First-principles data

According to PBEsol, MgZr2Rh (space group P4mm) (at 6 GPa) (remark: without LO-TO splitting) has a highest zone-center phonon of 311 cm⁻¹. According to rVV10, NiPTe (space group P3m1) (remark: without LO-TO splitting) has a highest zone-center phonon of 260 cm⁻¹. At the r2SCAN+rVV10 level, Lu₂OSeF₂ (space group R3̄m) shows a hole mass (harmonic mean over directions) of 0.629 m_e. At the PBEsol level, Ca₂O₅I (space group C2) shows a density of states within about 0.2 eV of the Fermi level of 0.327 states/eV per atom. At the SevenNet-0 (machine-learned potential) level, In₆WO₁₂ (space group R3̄) ([0001] axis strained uniaxially by -1.2%) shows a volume of 12.9 Å³ per atom. In the lab, unstrained In6WO12 (R-3) shows a volume of 12.19 Å³/atom (diffraction). According to PET-OMAD-S (machine-learned potential), SnGe₅ (space group P6₃mc) has a formation energy of 0.04 eV per atom. According to PET-OMAD-S (machine-learned potential), Al₄PAs₃ (space group R3m) (+1% isotropic strain within the (0001) plane) has an energy relative to the unstrained cell of 2.114 meV/atom and a mean in-plane stress, positive in tension of 1.506 GPa. According to N12, AgCuIn₂Te₄ (space group I4̄2m) (-1% isotropic strain within the (001) plane) (remark: without LO-TO splitting) has a highest zone-center phonon of 175 cm⁻¹.